Q: What does DFT (PBEsol) give for Cs₂SiF₆ (cesium silicofluoride) (Fm-3m, #225) (+1% strain applied along the [111] axis)?
A: The lowest optical-branch frequency at the BZ center (negative for an imaginary mode) is 59.45 cm^-1, the average ε∞ is 2.051, the long-wavelength index of refraction (isotropic average) is 1.432 and the birefringence (ne − no) is 0.000.
Experimentally, unstrained Cs2SiF6 (Fm-3m) has a refractive index of 1.38 (at 589.3 nm).

Q: What does PET-MAD-S 1.6 (machine-learned potential) give for Hg3SSe2 (P-3m1)?
A: The lowest optical-branch frequency at the BZ center (negative for an imaginary mode) is -106.4 cm^-1.

Q: What does DFT (PBE) give for ordered Ga₀.₅Al₀.₅N (P3m1, #156) (+1% (0001) biaxial strain)?
A: The lowest optical-branch frequency at the BZ center (negative for an imaginary mode) is 117.2 cm^-1, the average ε∞ is 5.250, the long-wavelength index of refraction (isotropic average) is 2.291 and the birefringence (ne − no) is 0.026.
Experimentally, Ga0.5Al0.5N (alloy, P63mc) has an electronic permittivity of 4.4 (film, in the basal plane, infrared ellipsometry).

Task: estimate the DFT (PBE) result for α-cristobalite silicon(IV) oxide (-1% strain applied along the [001] axis).
Answer: lowest optical-branch frequency at the BZ center (negative for an imaginary mode) 48.04 cm^-1

Q: What does revPBE give for Cu2 O1 Se1 (R-3m, #166)?
A: The lowest optical-branch frequency at the BZ center (negative for an imaginary mode) is -75.42 cm^-1.

Q: What does MACE-MPA-0 (machine-learned potential) give for Hf4AuMgAl6 (C2/m)?
A: The lowest optical-branch frequency at the BZ center (negative for an imaginary mode) is 64.75 cm^-1.

Task: estimate the DFT (PBE) result for ordered Cd₀.₂₅Zn₀.₇₅S₀.₇₅Se₀.₂₅ (Cm, #8) (+1.6% (001) biaxial strain).
Answer: lowest optical-branch frequency at the BZ center (negative for an imaginary mode) 53.73 cm^-1, average ε∞ 6.291 and long-wavelength index of refraction (isotropic average) 2.508

Q: What does PET-OMAD-S (machine-learned potential) give for anti-CdI2-type dititanium monoxide (-4.5% equibiaxial strain in (0001), other strain components zero)?
A: The lowest optical-branch frequency at the BZ center (negative for an imaginary mode) is 204.9 cm^-1.

Q: What does DFT (PBE) give for beta-tritin tetranitride (P6₃/m, #176)?
A: The lowest optical-branch frequency at the BZ center (negative for an imaginary mode) is 54.82 cm^-1.

Task: estimate the PET-OMat-S (machine-learned potential) result for ordered YSc₀.₅In₀.₂₅Ga₀.₂₅N₂ (Pm, #6).
Answer: lowest optical-branch frequency at the BZ center (negative for an imaginary mode) -49.00 cm^-1

Q: What does PET-OMat-S+D3(BJ) (machine-learned potential) give for Se1 Te2 Zn3 (P3m1, #156)?
A: The lowest optical-branch frequency at the BZ center (negative for an imaginary mode) is 25.62 cm^-1.

Q: What does DFT (PBE) give for ordered Na₀.₅Li₀.₅S (P6₃/mmc, #194)?
A: The lowest optical-branch frequency at the BZ center (negative for an imaginary mode) is -54.08 cm^-1.

Task: estimate the PET-MAD-S 1.6 (machine-learned potential) result for a sheet of InGaS2.
Answer: lowest optical-branch frequency at the BZ center (negative for an imaginary mode) 53.67 cm^-1

Task: estimate the DFT (PBEsol) result for half-Heusler MgCuBi.
Answer: lowest optical-branch frequency at the BZ center (negative for an imaginary mode) 144.0 cm^-1

Q: What does BLYP give for InAs (P63/mmc)?
A: The lowest optical-branch frequency at the BZ center (negative for an imaginary mode) is 55.32 cm^-1.

Q: What does PET-OMAD-S (machine-learned potential) give for Al2 Ta1 Zr1 (P4/mmm, #123)?
A: The lowest optical-branch frequency at the BZ center (negative for an imaginary mode) is 189.4 cm^-1.